{"formula": "Gd3C", "sg": "Immm, no. 71", "xc": "HSE06", "formation energy [eV per atom]": -0.16}
{"formula": "PtTi4", "sg": "R-3m, no. 166", "xc": "r2SCAN", "formation energy [eV per atom]": -0.49}
{"formula": "Mo2N", "sg": "P-31m, no. 162", "xc": "SCAN+rVV10", "formation energy [eV per atom]": -0.33, "experiment": "Mo2N (I41/amd): formation enthalpy -69.61 kJ/mol (powder, 298 K, combustion calorimetry)"}
{"formula": "In6GaP4As3", "sg": "R3m", "xc": "LDA", "remark": "doubtful: it includes the strain energy of another functional's geometry", "formation energy [eV per atom]": -0.22}
{"formula": "AlCu2Y", "sg": "R-3m, no. 166", "xc": "HSE06", "remark": "doubtful: it includes the strain energy of another functional's geometry", "formation energy [eV per atom]": -0.39}
{"formula": "Al5Si", "sg": "Cmmm, no. 65", "xc": "r2SCAN+D3(BJ)", "formation energy [eV per atom]": 0.09}
{"formula": "MgOCl", "sg": "C2/m, no. 12", "xc": "r2SCAN+D3(BJ)", "formation energy [eV per atom]": -1.96}
{"formula": "MoHf2SiC4", "sg": "P3m1, no. 156", "xc": "PBEsol", "formation energy [eV per atom]": 0.06}
{"formula": "Al8PAs3Sb4", "sg": "R3m", "xc": "MS0", "remark": "doubtful: it includes the strain energy of another functional's geometry", "formation energy [eV per atom]": -0.42}
{"formula": "Sc6Se3Te2O", "sg": "C2/m", "xc": "TM", "remark": "doubtful: it includes the strain energy of another functional's geometry", "formation energy [eV per atom]": -1.62}
{"formula": "Ti2Hf2Se5S3", "sg": "P1, no. 1", "xc": "r2SCAN+rVV10", "formation energy [eV per atom]": -1.53}
{"formula": "Al2MgSrGe2", "sg": "P-3m1, no. 164", "xc": "r2SCAN", "formation energy [eV per atom]": -0.30}